DFT results

rVV10+U predicts that BaSrZrPbO₆ [Pmmm] has a mean electron effective mass of 0.30 electron masses.
PBEsol gives Nb₃AlC₂ [P6₃/mmc] a volume of 13.2 Å³ per atom.
HSE06@PBE predicts that indium monoiodide [Cmcm] (+0.8% uniaxial strain along [010]) has a computed band gap of 1.69 eV.
PBE+D3(BJ) gives titanium(IV) selenide [P-3m1] (on the lattice of HfSe2) an elastic constant C33 of 10.82 GPa, an elastic constant C44 of 8.50 GPa and a Poisson's ratio (Hill average) of 0.074. Experimentally, unstrained TiSe2 (P-3m1) has a C44 of 14.3 GPa. Experimentally, unstrained TiSe2 (trigonal, P-3m1) has a C33 of 39 GPa (single crystal, inelastic neutron scattering).
HSE06@PBE predicts that ZrHf₃O₈ [C222] has a computed band gap of 6.17 eV.
PBEsol gives Ta₂VAl₉ [Fmmm] a volume of 15.4 Å³ per atom.
PBEsol gives Ti₂Rh₅Cu₂Al₅ [P4mm] a formation energy of -0.78 eV per atom.
revPBE gives ZrGeO4 [I-4m2] a computed band gap of 3.41 eV.
PBEsol gives In2P3 [C2/m] a volume of 22.6 Å³ per atom.
WC gives Sr₂HfTiO₆ [I4/m] a formation energy of -3.58 eV per atom.
PET-MAD-S 1.6 (machine-learned potential) predicts that α-elemental tin [Fd-3m] has a volume of 35.6 Å³ per atom. In experiments on it, the volume is 34.19 Å³/atom (diffraction).
GFN1-xTB (tight binding) gives B₂NAs [P-6m2] (remark: doubtful: it relaxed to a cell whose proportions differ from the given one's by over 8%) a volume of 12.3 Å³ per atom.
PET-MAD-S 1.6 (machine-learned potential) predicts that W₃MoO₁₂ [P4mm] (+0.75% biaxial strain in the (001) plane) has a volume of 14.1 Å³ per atom.
GFN1-xTB (tight binding) gives Sn₇Ge₂Si₇ [P3m1] a shear modulus (Hill average) of 17.30 GPa, a Young's modulus (Hill average) of 46.86 GPa, an elastic constant C11 of 72.37 GPa, an elastic constant C12 of 31.80 GPa, an elastic constant C13 of 44.57 GPa and an elastic constant C33 of 116.9 GPa.
optB88-vdW gives InGaP₂ [P3m1] a hole mass (harmonic mean over directions) of 0.172 m_e.
PBE predicts that a sheet of cobaltous chloride (+1.2% biaxial strain in its plane) has an electron affinity of 5.94 eV.
r²SCAN predicts that GeSi₂O₆ [C2] (remark: doubtful) has a hole mass (harmonic mean over directions) of 3.316 m_e.
PBEsol predicts that cubic perovskite barium metastannate (+1% biaxial strain in the (111) plane) has an energy relative to the unstrained cell of 2.595 meV/atom and a mean in-plane stress, positive in tension of 3.042 GPa.
RPBE predicts that a sheet of WVSe₂Te₂ has a density of states within about 0.2 eV of the Fermi level of 0.479 states/eV per atom.
optB88-vdW gives W₃MoSe₆Te₂ [P-6m2] a volume of 22.8 Å³ per atom.
PBEsol gives Ga₂AsCl [Pmn2₁] (-1% biaxial strain in the (001) plane) a lattice constant a of 3.906 Å, a lattice constant b of 5.651 Å, a lattice constant c of 9.330 Å, a density of 4.029 g/cm³, a mean distance to the nearest neighbour of 2.424 Å and a shortest distance from Cl to its first shell of neighbours of 2.497 Å.
r2SCAN+D3(BJ) predicts that LiMgAlF₆ [P312] has a mean electron effective mass of 0.57 electron masses.
PET-OMat-S (machine-learned potential) predicts that Cs₄Ge₃S₃ [Fmm2] (remark: without LO-TO splitting) has a highest zone-center phonon frequency of 352 cm⁻¹.
PBE gives KYS2 [R-3m] (-1.5% uniaxial strain along [1-100]) a lattice constant c of 22.17 Å, a density of 3.071 g/cm³, a mean distance to the nearest neighbour of 2.864 Å, a shortest distance from K to its first shell of neighbours of 3.197 Å, a longest distance from K to its first shell of neighbours of 3.206 Å and a mean transverse strain of 0.368 %. In experiments on unstrained KYS2 (R-3m), a = 4.022, c = 21.884 Å (293 K, diffraction).
LDA gives AlCNi₃ [Pm-3m] a density of states within about 0.2 eV of the Fermi level of 0.395 states/eV per atom, a shear modulus (Hill average) of 88.55 GPa, a Young's modulus (Hill average) of 237.4 GPa, an elastic constant C11 of 462.8 GPa, an elastic constant C12 of 140.6 GPa and an elastic constant C44 of 57.93 GPa.
GFN1-xTB (tight binding) predicts that CuAgCl₂ [P-4m2] (remark: doubtful: it relaxed to a cell whose proportions differ from the given one's by over 8%) has a lowest optical phonon at the zone centre (negative if imaginary) of 59.08 cm⁻¹.
PBE+D3(BJ) gives CdHgBr₂I₂ [P-4m2] a volume of 36.7 Å³ per atom.
Stillinger-Weber (force field) predicts that Cd₇S₆Se [R3m] has a lowest optical phonon at the zone centre (negative if imaginary) of 37.14 cm⁻¹.
PET-OMat-S (machine-learned potential) predicts that Nb₃CN₂ [Immm] has a volume of 11.3 Å³ per atom.
SevenNet-l3i5 (machine-learned potential) gives cubic RbNiF3 [Pm-3m] a volume of 14.1 Å³ per atom. Experiment gives RbNiF3 (P63/mmc) a volume of 14.09 Å³/atom (diffraction).
PBE predicts that BaTaO₃ [Pm-3m] has a Poisson's ratio (Hill average) of 0.277, a longitudinal speed of sound in a polycrystal of 5.880 km/s, a transverse speed of sound in a polycrystal of 3.264 km/s and an elastic Debye temperature of 449.6 K.
PBE gives Pb₃Ge₃Si₄ [Imm2] (on the lattice of Sn3Ge3Si4) a density of states within about 0.2 eV of the Fermi level of 0.168 states/eV per atom.